Q: What does r2SCAN give for orthorhombic K3CdAsSe (space group Pmc21, No. 26)?
A: The magnetic moment per atom is 0.0 μB per atom.

Q: What does r2SCAN give for rhombohedral Hg3ZnSCl6 (space group R3, No. 146)?
A: The formation enthalpy is -0.8 eV atom⁻¹.

Task: estimate the r2SCAN+rVV10 result for orthorhombic SrBrCl (space group Pnma, No. 62).
Answer: magnetic moment per atom 0.0 μB per atom

Q: What does r2SCAN give for orthorhombic NaIrO3 (space group Pmma, No. 51) (ISPIN = 1)?
A: The formation enthalpy is -1.2 eV atom⁻¹.

Q: What does Boltzmann equation in PET-OMAD (on a structure that the potential relaxed and DFT didn't) give for monoclinic SrBeAsP (space group P21/m, No. 11) (temperature: 300)?
A: The κ-weighted median phonon MFP (MLIP, BTE, 300 K) is 9.6 nm.

Task: estimate the r2SCAN result for rocksalt ThGe.
Answer: calculated density 8.95 g/cm³, ΔE vs. competing phases -157 meV/atom, cohesion energy 5.82 eV atom⁻¹ and density of states at the Fermi level 0.24 per eV per atom
As measured, ThGe (Fm-3m) has a density of 9.15 g/cm³ (NaCl type, pycnometry).

Q: What does r2SCAN give for hexagonal YSi2 (space group P6/mmm, No. 191)?
A: The cell volume per atom is 19 Å3/atom.
When it is measured, the volume is 17.53 Å³/atom (diffraction).

Task: estimate the HSE06 result for orthorhombic Li7Ag2As3 (space group Imm2, No. 44).
Answer: formation enthalpy -0.6 eV atom⁻¹